DFT results

According to DFT (r2SCAN), Ba2V2Se2OF2 [I4/mmm] (-1.5% uniaxial strain along [100]) (remark: not the ground state) has a c lattice constant of 19.14 angstrom, a density ρ of 5.627 g/cm^3, an average nearest-neighbor distance of 2.482 angstrom, a distance from fluorine to the closest atom in its first coordination shell of 2.627 angstrom, a longest F bond length in the first coordination shell of 3.013 angstrom and an average lateral strain of 0.504 %.
According to MACE-MPA-0 (machine-learned potential), CaIn4Zn2 [I4/mmm] has a volume of 24.5 A^3/atom.
According to hybrid DFT (HSE06), CaYC4 [Cmmm] (uniaxial [001] strain of +2%) has an electronic density of states near the Fermi level (within about 0.2 eV) of 0.132 states/eV per atom, a strain-induced change in total energy of 2.439 meV atom⁻¹ and an applied uniaxial stress (σ > 0 for tension) of 2.701 GPa.
At the DFT (r2SCAN) level, Ti8CuAgZn2 [I4/mmm] shows a volume of 16.1 A^3/atom.
According to BEEF-vdW, Al6P5As [C222] (uniaxial [010] strain of +2.4%) has a strain-induced change in total energy of 3.344 meV atom⁻¹ and an applied uniaxial stress (σ > 0 for tension) of 2.163 GPa.
According to GFN1-xTB (tight binding), ω-titanium (uniaxial [1-100] strain of -2.4%) has a volume of 18.1 A^3/atom. As measured, unstrained Ti (P63/mmc) has a volume of 17.66 Å³/atom (diffraction).
According to r²SCAN+D3(BJ), rhombohedral bismuth telluride (uniaxial [1-100] strain of -1.2%) (remark: without LO-TO splitting) has a maximum zone-center phonon frequency (no LO-TO splitting) of 147 cm^-1. Experiment gives unstrained Bi2Te3 (R-3m) a highest zone-centre phonon of 134 cm⁻¹ (single crystal, 298 K, A1g Raman mode, bulk, Raman spectroscopy).
At the hybrid DFT (HSE06) level, SrMg2P2 [P-3m1] (uniaxial [0001] strain of +0.8%) shows a computed bandgap energy of 2.14 eV.
According to DFT (r2SCAN), HfIrCu [Cmcm] (-2.25% isotropic strain within the (010) plane) has a cell length a of 4.097 angstrom, a cell parameter along the b axis of 9.345 angstrom, a c lattice constant of 4.943 angstrom, a density ρ of 15.24 g/cm^3, an average nearest-neighbor distance of 2.575 angstrom and a distance from hafnium to the closest atom in its first coordination shell of 2.685 angstrom.
According to PBEsol+SOC, Sc3Pd2Ga [P4/mmm] (remark: doubtful: the average over energy may be far from the value at the Fermi level itself, and can even change the other way) has an electronic density of states near the Fermi level (within about 0.2 eV) of 0.656 states/eV per atom.
According to HISS, Cd2GeSiP4 [I-4] (at 3 GPa) has a computed direct gap Eg,dir of 2.250 eV.
At the v2-sregTM level, Co5Ge [P2/m] shows a net spin moment of 1.25 μB per atom.
According to DFT-PBEsol, Zr3TiBi2As2 [P3m1] (in the unit cell of Zr3TiBi2P2) has an electronic density of states near the Fermi level (within about 0.2 eV) of 0.270 states/eV per atom.
At the r²SCAN-L level, Mg3SnS4 [P4/mmm] (shear strain of +5.4% between the [100] and [001] directions) shows an electronic density of states near the Fermi level (within about 0.2 eV) of 0.020 states/eV per atom, a strain-induced change in total energy of 6.666 meV atom⁻¹ and a shear component of the stress tensor of 2.027 GPa.
According to WC, CaZnO2 [Cmcm] (remark: doubtful: it includes the strain energy of another functional's geometry) has a formation enthalpy of -2.19 eV atom⁻¹.
At the DFT (r2SCAN) level, RuSbAs [P21/c] shows a bulk modulus B of 128 GPa.
At the PET-OMAD-S (machine-learned potential) level, TaAu [P4/nmm] (uniaxial [100] strain of +1.2%) (remark: without LO-TO splitting) shows a maximum zone-center phonon frequency (no LO-TO splitting) of 175 cm^-1.
According to DFT (r2SCAN), Mg4Zn2In [R-3m] (in the unit cell of Mg4Au2In) has an average nearest-neighbor distance of 2.759 angstrom and a mean distance between the zinc site and the 11 closest atoms of 2.965 angstrom.
According to mBEEF, SrSnTe2 [R-3m] has a computed bandgap energy of 1.50 eV.
According to HISS, RbLiSnCl6 [P312] has a computed direct gap Eg,dir of 5.138 eV.
At the r²SCAN+D4 level, BaSrS2O6 [R-3] (remark: without LO-TO splitting) shows a maximum zone-center phonon frequency (no LO-TO splitting) of 967 cm^-1.
At the DFT-PBEsol level, Ge3Si4 [R-3m] (remark: without LO-TO splitting) shows a maximum zone-center phonon frequency (no LO-TO splitting) of 482 cm^-1.
According to rVV10, CSe [P213] has a volume of 25.9 A^3/atom.
According to DFT (r2SCAN), C40 vanadium disilicide [P6222] (shear strain of +1.5% between the [11-20] and [1-100] directions) has an electronic density of states near the Fermi level (within about 0.2 eV) of 0.545 states/eV per atom, a strain-induced change in total energy of 1.515 meV atom⁻¹ and a shear component of the stress tensor of 2.587 GPa.
According to PET-MAD-S 1.6 (machine-learned potential), ordered Mg0.5Zn0.5Zr [P4/mmm] (remark: without LO-TO splitting) has a maximum zone-center phonon frequency (no LO-TO splitting) of 299 cm^-1.
According to DFT-PBEsol, ScLaAl2Si2 [P-3m1] (remark: without LO-TO splitting) has a maximum zone-center phonon frequency (no LO-TO splitting) of 443 cm^-1.
At the hybrid DFT (HSE06) level, ZrIrAuZn [I-4m2] (remark: without LO-TO splitting) shows a maximum zone-center phonon frequency (no LO-TO splitting) of 227 cm^-1.
According to AM05, Ag2Sn3 [P-3m1] has an electronic density of states near the Fermi level (within about 0.2 eV) of 0.429 states/eV per atom.
According to rVV10, magnesium molybdate [C2/c] has a lowest zone-centre optic mode frequency (negative when imaginary) of 97.60 cm^-1.
At the DD-r²SCANH level, MgTiIrGa [F-43m] (+2% axial strain along [111] at fixed cross-section) shows a computed bandgap energy of 1.38 eV.
According to DFT (r2SCAN), Ba2TaSnO6 [P4/mmm] (uniaxial [110] strain of -0.75%) has an average lateral strain of 0.216 %.
According to DFT (r2SCAN), potassium tetrathiophosphate [I-43m] has a conduction-band effective mass of 0.73 mₑ.